Calculated properties

compound; symmetry; case; functional; theoretical band gap [eV]; expt.
orthorhombic AgAlO2; -; shear strain of +1.2% between the [001] and [010] directions; hybrid DFT (HSE06); 2.39; unstrained AgAlO2 (Pna21): band gap 2.95 eV (powder)
hexagonal ordered V2In0.5Al0.5C; P-6m2, hexagonal; -; HSE03; 0.00; -
rhombohedral RbBiTe2; R-3m, rhombohedral; -; vdW-DF2; 0.87; -
trigonal Sr3Ga3Ge2SbO14; P321, trigonal; +3% (0001) biaxial strain; GW (G0W0 from r2SCAN); 5.36; -
cubic LiPF6; Fm-3m, cubic; -; DD-PBE0; 15.33; -
tetragonal BaZnCd3; I4mm, tetragonal; -; hybrid DFT (HSE06); 0.00; -
orthorhombic TiMoGe2Si2; Amm2, orthorhombic; ε_[001] = -2%, uniaxial; hybrid DFT (HSE06); 0.00; -
Zr2TaNbO8F2; P2; +1.5% biaxial strain in the (001) plane; DD-RSH-CAM; 6.26; -
monoclinic Bi2OSe2; C2/m, monoclinic; keeping the Bi2OS2 lattice; DD-r2SCANH; 1.31; -
chalcopyrite ZnSnP2; I-42d, tetragonal; +1.6% (100) biaxial strain; SCAN+rVV10; 0.90; unstrained ZnSnP2 (chalcopyrite, I-42d): band gap 1.45 eV
tetragonal ordered Al0.5In0.5Sb; P-4m2, tetragonal; -; DFT-PBEsol; 0.49; -
cubic Zn2Si; Fm-3m, cubic; -1% (001) biaxial strain; DFT (LDA); 0.00; -